At the PBEsol level, cubic perovskite lead zirconate shows a mean atomic volume of 14 Å^3/atom. Experiment gives PbZrO3 (Pbam) a volume of 14.25 Å³/atom (300 K, diffraction).

At the MACE-MPA-0 (machine-learned potential) level, Sc$_2$CO (R$\bar{3}$m) shows a mean atomic volume of 12 Å^3/atom.

At the r2SCAN+rVV10 level, TaReS4 (P-6m2) shows a D(E) averaged from about 0.2 eV below to about 0.2 eV above E$_F$ of 0.664 states/eV per atom.

According to PBEsol, BaLu$_2$Ta intermetallic (P$\bar{6}$m2) has a mean atomic volume of 28 Å^3/atom.